Q: What does BLYP give for cubic CsCdCl3 in Pm-3m (-1.5% biaxial strain in the (001) plane)?
A: The computed E_g is 1.4 eV.
When unstrained CsCdCl3 (P63/mmc) is measured, the optical gap is 4.75 eV (optical absorption).

Task: estimate the DFT (PBEsol) result for LaGaSe3 in Imma (remark: doubtful: it includes the strain energy of another functional's geometry).
Answer: total-energy difference E − E_R-3c 7.70 meV atom⁻¹

Task: estimate the DFT (PBEsol) result for Ti2TaMo3 in Cmmm (-2% biaxial strain in the (001) plane).
Answer: average DOS within approximately ±0.2 eV of the Fermi level 1.162 states/eV per atom, E_strained − E_unstrained 12.14 meV atom⁻¹ and average in-plane stress (tensile positive) -5.630 GPa

Q: What does PBE+D3(BJ) give for Mg2SiO4 in Fd-3m (remark: without LO-TO splitting)?
A: The highest optical phonon frequency at Γ is 794 cm^-1.
As measured, it has a highest zone-centre phonon of 834 cm⁻¹ (Raman).

Q: What does PBE+U give for Ca2NiNbO6 in P21/m?
A: The largest on-site spin moment is 1.530 Bohr magnetons.

Task: estimate the PBE+D3 result for Sn2S3Se in P3m1 (+0.75% shear strain between [11-20] and [1-100]).
Answer: computed minimum direct band gap 1.017 eV

Task: estimate the SevenNet-l3i5+D3(BJ) (machine-learned potential) result for InAlO3 in Cm.
Answer: lowest ω_opt(Γ) (< 0 if imaginary) 91.34 cm^-1

Q: What does DFT (PBE) give for Na2HCl in R-3m (+1% biaxial strain in the (10-10) plane)?
A: The volume per atom is 19 Å³/atom.